[r2SCAN] CdZnTi8 in Cmmm: ΔH_f = -0.03 eV per atom
[MACE-MPA-0+D3(BJ) (machine-learned potential)] Cu2SnS3 in Cc, -0.5% uniaxial strain along [001]: E_strain = 0.087 meV atom⁻¹, uniaxial stress σ (positive in tension) = -0.285 GPa
[HSE06] HgCa2Si in Fm-3m: isotropic aggregate V_P = 4.140 km s⁻¹, transverse elastic wave velocity in the polycrystal = 2.540 km s⁻¹, θ_D from elastic constants = 284.2 K
[r2SCAN] Ca3BaTe4 in P4/mmm: ΔH_f = -1.92 eV per atom
[PBEsol] Ca2BaF6 in Immm: ΔH_f = -3.89 eV per atom
[TPSSh] vanadium pentasulfide (V2S5) in P2_1/m: calculated smallest direct gap = 0.324 eV
[PBEsol+DMFT] MnLaSi2 in Cmcm: long-time d-shell moment in the paramagnet (maximum over sites) = 3.027 μ_B, maximum instantaneous local moment of a d shell = 3.308 μ_B
[r2SCAN] CuNaAsO4 in I-4 (remark: doubtful): electron effective mass m* = 6.88 m_0
[PBEsol] B2NP in P-4m2, +2% biaxial strain in the (001) plane: volume = 8.9 A^3/atom
[PET-OMat-S (machine-learned potential)] RhLi3O4 in Cmmm, -1% (010) biaxial strain: frequency of the highest optical mode at Γ in the computed cell = 627.6 cm-1, E_strain = 0.825 meV atom⁻¹, mean in-plane stress σ_∥ (positive = tensile) = -1.480 GPa
[PBEsol] GaTa2C in R3m: lowest zone-centre optic mode frequency (negative when imaginary) = 110.2 cm-1
[PBEsol] BaSiP2O8 in C2/m: ΔH_f = -2.70 eV per atom
[LDA+SOC] ferrous pyrophosphate (Fe2P2O7) in C2/m: magnetization M = 0.73 μB/atom
[r2SCAN+SOC] InTaF6 in Fm-3m: ΔH_f = -3.10 eV per atom
[LDA] Sn4Te2S3Se3 in P3m1 (remark: doubtful: the cell and its end members may not have kept one structure): excess enthalpy over a mechanical mixture of P3m1 Sn4S5Se3 and P3m1 Sn4Te5Se3 = 26.14 meV atom⁻¹
[r2SCAN+D3(BJ)-ATM] AlSr3O4F in I4/mcm (remark: without LO-TO splitting): maximum zone-center phonon frequency (no LO-TO splitting) = 753 cm-1
[PBEsol] Hf2CN4 in P-3m1 (remark: without LO-TO splitting): maximum zone-center phonon frequency (no LO-TO splitting) = 2086 cm-1
[HSE06+BSE] ScAg2F5 in Immm, P = 6 GPa: binding energy E_b of the lowest-energy direct exciton = 1.388 eV
[PBEsol] Mg3Pt2Rh in P4/mmm: B_0 = 133 GPa
[r2SCAN] BaIrNiAg in R3m: D(E) averaged from about 0.2 eV below to about 0.2 eV above E_F = 0.638 states/eV per atom, mean Fermi speed = 2.574 10⁵ m/s, unscreened plasma energy averaged over polarisation directions = 2.597 eV, intraband plasma frequency ω_p (E ∥ ab) = 2.871 eV, unscreened plasma frequency along c = 1.938 eV, direction-averaged ρλ = 28.01 10⁻¹⁶ Ω m²
[LDA] Na2OsZnC6N6 in Fm-3m: ΔH_f = 0.02 eV per atom
[PBEsol] PtRu2W in P4/mmm: direction-averaged ρλ = 10.76 10⁻¹⁶ Ω m², ab-plane ρ × λ = 10.09 10⁻¹⁶ Ω m², ρ × λ parallel to the c axis = 12.41 10⁻¹⁶ Ω m², polycrystalline Poisson's ratio ν (Hill average) = 0.244, isotropic aggregate V_P = 6.040 km s⁻¹, transverse elastic wave velocity in the polycrystal = 3.517 km s⁻¹
[LDA] CdCo3N in Pm-3m: D(E) averaged from about 0.2 eV below to about 0.2 eV above E_F = 1.222 states/eV per atom, spin polarization near the Fermi level = -51.22 %, largest local magnetic moment (spin contribution) = 0.977 μ_B
[HSE06] InAlPAs in Pmm2, +0.75% uniaxial strain along [001]: calculated band gap = 1.62 eV
[r2SCAN] Al4GaN5 in Immm, P = 3 GPa: lowest zone-centre optic mode frequency (negative when imaginary) = 166.3 cm-1, κ_l,avg (300 K) = 34.05 W/m-K, average κ_L at 300 K (isotopically pure) = 34.28 W/m-K
[SevenNet-l3i5 (machine-learned potential)] TiZr2TaN4 in Pmm2: B_0 = 285 GPa
[r2SCAN] In2O3 in R3m: mass density = 6.869 g/cm³, mean nearest-neighbour (NN) spacing = 2.123 Å, lattice parameter a = 3.507 Å, c = 18.91 Å, average distance from the In site to its first coordination shell = 2.176 Å [experiment: In2O3 (cubic Tl2O3 type, Ia-3): density 7.14 g/cm³]
[SevenNet-l3i5+D3(BJ) (machine-learned potential)] LiZnNO4 in I-4: G_Hill = 26.61 GPa, isotropic Young's modulus in the Voigt–Reuss–Hill (VRH) scheme = 71.23 GPa, elastic tensor component C11 = 117.7 GPa, elastic tensor component C12 = 49.58 GPa, elastic tensor component C13 = 61.18 GPa, elastic tensor component C33 = 86.52 GPa
[LDA] hafnium monosulfide (HfS) in F-43m: volume = 21.7 A^3/atom
[PBEsol] ZrRb2F4Cl2 in C2/m: volume = 22.4 A^3/atom
[rVV10] Bi4P2Se3 in P-3m1: volume = 28.2 A^3/atom
[r2SCAN] yttrium niobate (YNbO4) in F-43m: volume = 32.1 A^3/atom [experiment: YNbO4 (C2/c): volume 12.36 Å³/atom (diffraction)]